Formula  Space group  Case  measured  Theory  Remark  Result
tetragonal Na₄PtO₄  I4/m  -  -  r²SCAN  doubtful: a missing or small moment may come from starting with too little spin, or none  DOS near EF (about ±0.4 eV) 0.718 states/eV per atom
SrRuO3  Cmcm  neutral Ru vacancy, 30-atom cell  -  optB88-vdW  -  DOS near EF (about ±0.4 eV) 0.727 states/eV per atom
CuAl2-type CrSb2  I4/mcm  -  CrSb2 (marcasite, Pnnm): ordered moment = 1.94 μB (for Cr, neutron diffraction)  AM05  -  DOS near EF (about ±0.4 eV) 0.665 states/eV per atom; near-EF spin polarization 19.49 %; highest spin magnetic moment among all atomic sites 2.121 Bohr magnetons
rhombohedral ZrTiNO  R3m  neutral point defect Ti_Zr, 28-atom simulation cell  -  rev-vdW-DF2  -  DOS near EF (about ±0.4 eV) 0.425 states/eV per atom